When SrZrAg2 (P4/mmm) is calculated with PET-OMat-S (machine-learned potential) (remark: without LO-TO splitting), the highest Γ-point phonon frequency is 137 cm⁻¹.

We ran HSE06 on monoclinic indium orthotantalate (remark: without LO-TO splitting) and found that its highest Γ-point phonon frequency is 832 cm⁻¹. When InTaO4 (P2/c) is measured, the highest zone-centre phonon is 829 cm⁻¹ (powder, Raman scattering).

When AgAlSiTe4 (I-4) is calculated with PET-OMAD-S (machine-learned potential) (remark: without LO-TO splitting), the highest Γ-point phonon frequency is 363 cm⁻¹.

When YCuS2 (R-3m) is calculated with PBEsol (remark: without LO-TO splitting), the highest Γ-point phonon frequency is 431 cm⁻¹.

We ran r2SCAN on HfZr2GeO8 (Cmm2) (in the unit cell of HfTi2GeO8) (remark: without LO-TO splitting) and found that its highest Γ-point phonon frequency is 929 cm⁻¹.

When LiMgAgTe2 (I-4m2) is calculated with PBEsol (remark: without LO-TO splitting), the highest Γ-point phonon frequency is 265 cm⁻¹.

When TaRhSn (F-43m) is calculated with HSE06 (remark: without LO-TO splitting), the highest Γ-point phonon frequency is 228 cm⁻¹.

We ran r2SCAN on CdSn4Se4Te (Imm2) (in the unit cell of CdZn4Se4Te) (remark: without LO-TO splitting) and found that its highest Γ-point phonon frequency is 301 cm⁻¹.

When ScBi3Se4Te2 (Cm) is calculated with rVV10 (remark: without LO-TO splitting), the highest Γ-point phonon frequency is 209 cm⁻¹.

When TiRhPtAu (Pmmm) (in the unit cell of ZrRhPtAu) is calculated with r2SCAN (remark: without LO-TO splitting), the highest Γ-point phonon frequency is 169 cm⁻¹.

When Hf2ZrSe2Te4 (P3m1) is calculated with r2SCAN+D3(BJ) (remark: without LO-TO splitting), the highest Γ-point phonon frequency is 239 cm⁻¹.

We ran MACE-MPA-0 (machine-learned potential) on L10 iron platinum (P4/mmm) (at 3 GPa) (remark: without LO-TO splitting) and found that its highest Γ-point phonon frequency is 202 cm⁻¹.

When Ta5W2 (R-3m) is calculated with PBEsol (remark: without LO-TO splitting), the highest Γ-point phonon frequency is 186 cm⁻¹.

When K2TlCl3 (Immm) ((100) in-plane biaxial strain of +1.5%, no out-of-plane cell relaxation) is calculated with PBEsol (remark: without LO-TO splitting), the highest Γ-point phonon frequency is 135 cm⁻¹.

We ran PET-MAD-S 1.6 (machine-learned potential) on In2GaAlSe4 (C2) (remark: without LO-TO splitting) and found that its highest Γ-point phonon frequency is 360 cm⁻¹.

We ran PBEsol on Mg2ZnAs2 (P3m1) ((0001) in-plane biaxial strain of -0.75%) (remark: without LO-TO splitting) and found that its highest Γ-point phonon frequency is 306 cm⁻¹.

We ran LDA on La4O (Pm-3m) ((110) in-plane biaxial strain of -2.4%) (remark: without LO-TO splitting) and found that its highest Γ-point phonon frequency is 332 cm⁻¹.

When La4CuIn3 (Pmm2) (-1% uniaxial deformation along [010]) is calculated with r2SCAN (remark: without LO-TO splitting), the highest Γ-point phonon frequency is 159 cm⁻¹.

We ran r2SCAN on Nb8Tl (Fmmm) (in the unit cell of Nb8Al) (remark: without LO-TO splitting) and found that its highest Γ-point phonon frequency is 242 cm⁻¹.

We ran HISS on TaW3Ni2 (Fmm2) (remark: without LO-TO splitting) and found that its highest Γ-point phonon frequency is 372 cm⁻¹.

We ran PBEsol on Y2InSbO7 (Ama2) (remark: without LO-TO splitting) and found that its highest Γ-point phonon frequency is 780 cm⁻¹.

We ran PET-OMat-S (machine-learned potential) on CaCd2Ag2 (I4/mmm) (remark: without LO-TO splitting) and found that its highest Γ-point phonon frequency is 155 cm⁻¹.

When Al4SnSb (P4/mmm) is calculated with MACE-MPA-0 (machine-learned potential) (remark: without LO-TO splitting), the highest Γ-point phonon frequency is 247 cm⁻¹.

When Ca2Co3Au (R-3m) is calculated with PBEsol (remark: without LO-TO splitting), the highest Γ-point phonon frequency is 242 cm⁻¹.

When calcium metavanadate (C2/m) is calculated with r2SCAN (remark: without LO-TO splitting), the highest Γ-point phonon frequency is 1002 cm⁻¹. When it is measured, the highest zone-centre phonon is 958 cm⁻¹ (powder, Raman spectroscopy).

When VTiSn2C4 (P3m1) is calculated with r2SCAN (remark: without LO-TO splitting), the highest Γ-point phonon frequency is 703 cm⁻¹.

When AlSCl (P3m1) (+1.5% axial strain along [1-100] at fixed cross-section) is calculated with PET-OMAD-S+D3(BJ) (machine-learned potential) (remark: without LO-TO splitting), the highest Γ-point phonon frequency is 568 cm⁻¹.

When Ta2NbV3Mn6 (Cmmm) ((010) in-plane biaxial strain of +3%, no out-of-plane cell relaxation) is calculated with PBEsol (remark: without LO-TO splitting), the highest Γ-point phonon frequency is 313 cm⁻¹.

We ran PET-OMAD-S (machine-learned potential) on La2Pd2Si (Immm) (remark: without LO-TO splitting) and found that its highest Γ-point phonon frequency is 258 cm⁻¹.

When potassium iodate (Pmn2_1) is calculated with PBEsol (remark: without LO-TO splitting), the highest Γ-point phonon frequency is 763 cm⁻¹.

We ran rVV10 on CS2 (Pa-3) (remark: without LO-TO splitting) and found that its highest Γ-point phonon frequency is 1497 cm⁻¹. Experimentally, CS2 (Cmce) has a highest zone-centre phonon of 1530 cm⁻¹ (ATR infrared).

We ran MACE-MPA-0 (machine-learned potential) on Ca3Ga2Sb4 (C2/c) (remark: without LO-TO splitting) and found that its highest Γ-point phonon frequency is 205 cm⁻¹.